Calculated properties

Compound	Symmetry	Case	Method	Remark	Calculated direct band gap [eV]	lab value
AgK$_4$Cl$_5$	I4	-	HSE06	-	4.763	-
CdAuCs$_2$O	P2$_1$/m	(010) facet, 4.9 Å thick	HSEsol	-	1.637	-
SbSiTe3	R-3	nanosheet, 1L nanosheet	LDA	-	1.379	bulk SbSiTe3 (R-3): band gap 0.6 eV (powder, optical absorption edge)
Pt3Te8	R-3	(0001) surface, 3.6 Å film	HSE06	doubtful	0.393	-